Calculated properties

Q: What does LDA give for Cu4AgAl (Pm)?
A: The calculated band gap is 0.0 eV.

Q: What does HSE06@PBE give for the (11-20) surface of Zn2SSe (R3m) (d_slab = 7.8 Å)?
A: The calculated band gap is 3.3 eV.

Q: What does rVV10 give for Sn2PtS3Se3 (Cm)?
A: The calculated band gap is 0.5 eV.

Measurements on bulk ZnGeN2 (Pna21) find a band gap of 3.2 eV (powder, diffuse reflectance at room temperature).
Q: What does HSE06 give for the (11-20) surface of zinc germanium nitride (R3m) (d_slab = 9.7 Å)?
A: The calculated band gap is 1.2 eV.

When Bi2Se3 (R-3m) is measured, the band gap is 0.29 eV.
Q: What does LDA give for paraguanajuatite (bismuth(III) selenide)?
A: The calculated band gap is 0.2 eV.

As measured, GaTe0.5Se0.5 (alloy, monoclinic, C2/m) has a band gap of 1.8 eV (nanostructure, photoluminescence).
Task: estimate the LDA result for a sheet of Ga2TeSe (R3m) (2 layers).
Answer: calculated band gap 0.9 eV

Experimentally, bulk Si (cubic, Fd-3m) has a band gap of 1.11 eV.
Task: estimate the HSE06@PBE result for the (111) surface of diamond cubic silicon (6.3 Å layer with hydrogen surface passivation).
Answer: calculated band gap 2.1 eV

As measured, bulk SiO2 (α-quartz, P3121) has a band gap of 8.9 eV.
Task: estimate the HSE06@PBE result for the (100) surface of α-cristobalite SiO2 (P43212) (12.6 Å film).
Answer: calculated band gap 4.4 eV

Q: What does SCAN give for a two-dimensional (2D) nanosheet of PbHgTe2 (R3m) (number of layers: 2)?
A: The calculated band gap is 0.4 eV.

As measured, bulk BiSbSe2Te (tetradymite solid solution, R-3m) has a band gap of 0.3 eV (77 K, scanning tunneling spectroscopy).
Q: What does HSE06@PBE give for a sheet of BiSbSe2Te (R3m) (1 layer)?
A: The calculated band gap is 1.4 eV.

Q: What does HSE03 give for Zn4SSeTe2 (Cm)?
A: The calculated band gap is 1.2 eV.

In experiments on bulk CuGaTe2 (chalcopyrite, I-42d), the band gap is 1.23 eV.
Q: What does HSE03 give for the (110) surface of chalcopyrite copper gallium telluride (d_slab = 6.4 Å)?
A: The calculated band gap is 0.9 eV.